At the HSE06 hybrid DFT level, Zr3GeO8 in I-42m, No. 121 (-1.6% uniaxial strain parallel to [001]) shows an average lateral strain of 0.322 %.
At the BLYP level, SrLaVO4 in Cmmm, No. 65 shows a total magnetic moment per atom of 0.28 μ_B/atom.
According to rev-vdW-DF2, Sb2Se3 in P-3m1, No. 164 has a bulk modulus B of 34 GPa. As measured, Sb2Se3 (Pnma) has a bulk modulus of 32.7 GPa (powder, pressure-volume equation of state).
According to r2SCAN meta-GGA, PdIn in Pm-3m, No. 221 (biaxially strained by +3.6% in the (110) plane, cell otherwise fixed) has a reflectivity R(λ = 589 nm) of 51.91 %, a refractive index at 589 nm of 1.960, an imaginary part of the refractive index at 589 nm of 2.746, a refractive index at 193 nm of 1.312 and an imaginary part of the refractive index at 193 nm of 2.124.
According to PET-OMat-S (machine-learned potential), Ti2MoSi2 in P4/mbm has a bulk modulus B of 172 GPa.
At the PET-MAD-S 1.6+D3(BJ) (machine-learned potential) level, W2ZrS5Te in Cm shows a bulk modulus B of 40 GPa.
At the r2SCAN meta-GGA level, FrCsNaSb in P-3m1 shows a bulk modulus B of 11 GPa.
At the r2SCAN meta-GGA level, a 2D form of InSe (uniaxial strain of -0.8% parallel to the shortest primitive vector) (remark: doubtful) shows a hole conductivity effective mass (directional harmonic mean) of 3.771 m0.
According to LAK, Co2Sn in P63/mmc has a total magnetic moment per atom of 1.00 μ_B/atom. Measurements on it find a saturation moment per atom of 0.2667 μB (polycrystal, 10 K, magnetometry).
According to PET-MAD-S 1.6 (machine-learned potential), Hg2Pt2Ga in Immm, No. 71 has a bulk modulus B of 110 GPa.
At the r2SCAN meta-GGA level, Fe2CoPt in P-6m2 (remark: doubtful: it includes the strain energy of another functional's geometry) shows an E_form of -0.03 eV/atom.
At the DFT (PBEsol) level, ordered BeS0.5Te0.5 in I-42d, No. 122 shows a hole conductivity effective mass (directional harmonic mean) of 0.527 m0, a Hill shear modulus of 51.84 GPa, a Young's modulus (Voigt–Reuss–Hill average) of 126.6 GPa, an elastic stiffness constant C11 of 125.4 GPa and an elastic stiffness constant C12 of 49.51 GPa.